| Crystal | Space group | Case | experiment | Theory | Remark | Result |
|---|---|---|---|---|---|---|
| 8H-SiC | P63mc | -3% uniaxial strain along [0001] | - | EDIP (force field) | - | E(ε) − E(0) 12.06 meV atom⁻¹; uniaxial stress (tension positive) -12.33 GPa |
| ordered K0.5Na0.5Cl | No. 164 | (0001) plane strained biaxially by +0.75% | - | DFT-LDA | - | reciprocal of the direction-averaged inverse hole effective mass 1.228 m_e; E(ε) − E(0) 0.186 meV atom⁻¹; avg. in-plane stress (+ = tension) 0.360 GPa |
| CdCl2-type cadmium bromide | No. 166 | - | - | PBE+D3(BJ) | without LO-TO splitting | maximum zone-center phonon frequency (no LO-TO splitting) 160 cm-1 |
| rutile SnO2 | P42/mnm | +3% biaxial strain in the (001) plane, other dimensions held | unstrained SnO2 (P42/mnm): band gap = 3.5 eV (approximate) | GW (G₀W₀@PBE) | - | computed Eg 1.79 eV |
| Cs2CaCl4 | No. 139 | - | - | DFT (PBEsol) | - | density ρ 3.080 g cm⁻³; average nearest-neighbor distance 2.878 Å; cell length a 5.325 Å; lattice constant c 17.02 Å; average nearest-neighbor distance at the 6-coordinate Ca site 2.674 Å |
| GaAlO3 | No. 8 | - | GaAlO3 (alloy, R-3c): band gap = 6.45 eV (film, XPS energy-loss onset) | AM05 | - | computed minimum vertical band gap 3.349 eV |
| GaAlNP | Pmm2 | -1% biaxial strain in the (001) plane | - | PET-MAD-S 1.6 (machine-learned potential) | - | V/N 14.9 Å³/atom |
| Ba2InSbO6 | R-3 | on the lattice of Ba2BiSbO6 | - | DFT (PBE) | - | computed minimum vertical band gap 0.487 eV |
| In2SSeTe | R3m | on the lattice of Sb2SSeTe | - | PBE+D3(BJ) | - | mean density of states in a window of roughly ±0.2 eV centred on EF 0.247 states/eV per atom |
| Mg4Cu4S5Se3 | R3m | - | - | PET-OMat-S (machine-learned potential) | - | formation enthalpy -0.68 eV/atom |
| ordered Hf0.5Zr0.5Mn2 | No. 186 | ferromagnetically ordered | - | DFT-LDA | doubtful | total magnetic moment per atom 0.00 μB per atom |
| zinc germanium nitride | No. 160 | uniaxial strain ∥ [0001]: -1% | unstrained ZnGeN2 (beta-NaFeO2-type orthorhombic, Pna21): band gap = 3.4 eV (powder, UV-vis diffuse reflectance) | DFT-LDA | - | computed Eg 0.00 eV |
| GdYNi10 | Pmmm | - | - | PBE+U | - | V/N 13.6 Å³/atom |
| HgCaOSe | P3m1 | - | - | MACE-MPA-0 (machine-learned potential) | - | lowest zone-center optical phonon frequency (negative if imaginary) 54.95 cm-1 |
| ordered AgCl0.5Br0.5 | No. 166 | - | - | PBE0@PBE | - | computed Eg 2.84 eV |
| InGaAl2P4 | No. 156 | - | - | DFT-LDA | - | V/N 21.3 Å³/atom |
| In5GaSb6 | No. 12 | external pressure of 2 GPa | - | DFT (PBEsol) | doubtful | mean density of states in a window of roughly ±0.4 eV centred on EF 0.524 states/eV per atom |
| MnZnO2 | No. 8 | - | - | MACE-MPA-0 (machine-learned potential) | doubtful | V/N 13.2 Å³/atom |
| Mn2GeMoO7 | No. 8 | - | - | DFT (PBEsol) | - | V/N 12.8 Å³/atom |
| AsGaSe2Te | No. 160 | - | - | PBE+D3(BJ) | - | V/N 23.3 Å³/atom |
| sodium metasilicate | No. 36 | (010) biaxial strain, ε∥ = +2.4%, ε⊥ = 0 | - | DFT (PBEsol) | doubtful | reciprocal of the direction-averaged inverse hole effective mass 3.280 m_e |
| MgCd4Te5 | Imm2 | +3.6% biaxial strain in the (010) plane | - | DFT (PBE) | - | longest Cd bond length in the first coordination shell 2.929 Å; strain along the (010) plane normal -2.794 % |
| Sc2InAlN4 | No. 160 | (0001) plane strained biaxially by +1.5% | - | DFT (PBEsol) | - | strain along the (0001) plane normal -0.681 % |
| InGe | No. 119 | - | - | DFT (PBEsol) | - | mean density of states in a window of roughly ±0.2 eV centred on EF 0.488 states/eV per atom; mean carrier speed at the Fermi energy 10.35 10⁵ m/s |